Calculated properties

1. BaAl4GeSi2 [P4/mmm]: optB88-vdW V/N 22 Å³/atom
2. Fr2CuAgO4 [Amm2]: HSE06 hybrid DFT V/N 25 Å³/atom
3. YAl [Cmcm]: PET-OMat-S (machine-learned potential) V/N 25 Å³/atom
4. NaCuS [F-43m]: PET-MAD-S 1.6+D3(BJ) (machine-learned potential) V/N 17 Å³/atom
5. Ti3Pt2Si [P4/mmm]: HSE06 hybrid DFT V/N 15 Å³/atom
6. Nb4AlC2P [P-6m2]: DFT (PBEsol) V/N 14 Å³/atom
7. Sr4GeS5 [I4], under 4 GPa: HSE12s V/N 25 Å³/atom
8. Ti3Mo5 [Cmmm]: EAM (force field) V/N 16 Å³/atom
9. V3B4 [Immm]: MS-PBEl V/N 9 Å³/atom; vs expt.: volume 8.62 Å³/atom (295 K, diffraction)
10. MnPd2In [Fm-3m], at 2.5 GPa: rMS-RPBEl V/N 16 Å³/atom
11. CaLuS2 [P4/mmm]: DFT (PBEsol) V/N 20 Å³/atom
12. SrCaAuCu [Amm2]: r2SCAN+SOC V/N 27 Å³/atom
13. Zr2SSeTe2 [P3m1], +1.6% axial strain in the [11-20] direction: HSE06+D3(BJ) V/N 25 Å³/atom
14. Ti2CO [P4/mmm]: DFT (PBEsol) V/N 10 Å³/atom
15. PN2F5 [P1], under 3 GPa: SevenNet-l3i5+D3(BJ) (machine-learned potential) (remark: doubtful: it relaxed to a cell whose proportions differ from the given one's by over 8%) V/N 14 Å³/atom
16. Ti2ZrS4Se2 [P3m1], +0.5% (0001) biaxial strain: r2SCAN+D3(BJ) V/N 21 Å³/atom
17. Ta4W2Ru3 [P-3m1]: r2SCAN meta-GGA V/N 16 Å³/atom
18. BeHgCdTe3 [Imm2]: GAM V/N 33 Å³/atom
19. nickel monoboride [I41/amd]: r2SCAN+SOC V/N 8 Å³/atom; vs expt.: NiB (Cmcm): volume 8.02 Å³/atom (diffraction)
20. HfTiN2S [I4mm], +0.5% (001) biaxial strain: HSE06 hybrid DFT V/N 18 Å³/atom
21. SrCuSn3 [I4mm]: r2SCAN meta-GGA V/N 26 Å³/atom
22. MgLaCu2P2 [P-3m1]: PET-OMat-S (machine-learned potential) V/N 17 Å³/atom
23. K2LiScI2Br4 [I4/m], +0.75% (110) biaxial strain: DFT (PBEsol) V/N 31 Å³/atom
24. SrClBr [R-3m], -1% (11-20) biaxial strain: DFT-LDA V/N 29 Å³/atom